DFT results

Y₄C₂SbP in #187
functional: GGA-PBEsol
remark: without LO-TO splitting
highest Γ-point phonon frequency: 486 cm⁻¹

MgSiN₂ in #156
functional: PET-OMAD-S (machine-learned potential)
C44: 62.84 GPa
Voigt-Reuss-Hill Poisson ratio ν_VRH: 0.275
longitudinal sound velocity vl (polycrystalline): 9.344 km/s
isotropic aggregate VS: 5.205 km/s
θD from elastic constants: 778.5 K
observed: MgSiN2 (Pna21): Poisson's ratio 0.237 (ceramic), longitudinal speed of sound 10.33 km/s (polycrystal), transverse speed of sound 5.99 km/s (polycrystal), Debye temperature 900 K (polycrystal, from elastic constants)

Mn₂CoSn₃ in #65
functional: SevenNet-0 (machine-learned potential)
formation enthalpy: -0.05 eV atom⁻¹

KZn2BS3Cl2 in R32
functional: DD-RSH-CAM
computed Eg^dir: 5.543 eV

Y₂PtAu in #38, using the Y₂PtCu cell parameters
functional: r²SCAN
ρ(300 K): 17.4 micro-ohm cm

Se₂O in #5
functional: optPBE-vdW
remark: doubtful: it relaxed to a cell whose proportions differ from the given one's by over 8%; without LO-TO splitting
highest Γ-point phonon frequency: 443 cm⁻¹

Pt2CdCu in P4mm, on the lattice of Pt2AuCu
functional: GGA-PBEsol
remark: doubtful
phonon-limited resistivity along the c axis at 300 K: 7.021 micro-ohm cm

CaCo₂Si₂ in #139, -1.2% (001) biaxial strain
functional: GGA-PBEsol
density of states within about 0.2 eV of the Fermi energy: 0.402 states/eV per atom
E_strain: 3.652 meV per atom
avg. in-plane stress (+ = tension): -3.343 GPa

OsHBr₆ in #12
functional: mBEEF
magnetic moment per atom: 0.00 Bohr magnetons per atom

WVS2Se2 in P-6m2
functional: HSE06+D3(BJ)
magnetic moment per atom: 0.17 Bohr magnetons per atom

ordered RbAuSe₀.₅Te₀.₂₅S₀.₂₅ in #44, under 6 GPa pressure
functional: TASK
computed electronic band gap: 2.73 eV

ordered In₀.₂₅Ga₀.₅Al₀.₂₅Sb in #160
functional: GGA-PBEsol
formation enthalpy: -0.09 eV atom⁻¹

SnBi₄Se₇ in #164
functional: LDA (VWN)
remark: doubtful: the gap is so narrow that the bands may be inverted
directionally averaged hole effective mass (harmonic mean): 0.235 m₀

FrCs₃Br₄ in #65, -1.5% (010) biaxial strain
functional: GGA-PBEsol
min. optical phonon freq. at Γ (imag. as negative): 22.32 cm⁻¹
average electronic part of the relative permittivity: 2.724
n∞ (orientational average): 1.651

AlSb in #216, -3.6% equibiaxial strain in (001), other strain components zero
functional: HSE
computed Eg^dir: 2.834 eV
E_strain: 33.33 meV per atom
avg. in-plane stress (+ = tension): -5.409 GPa
observed: unstrained AlSb (zincblende, F-43m): smallest direct gap 2.22 eV

TiPtNiZn in #119
functional: SevenNet-0 (machine-learned potential)
remark: doubtful: it relaxed to a cell whose proportions differ from the given one's by over 8%
formation enthalpy: -0.64 eV atom⁻¹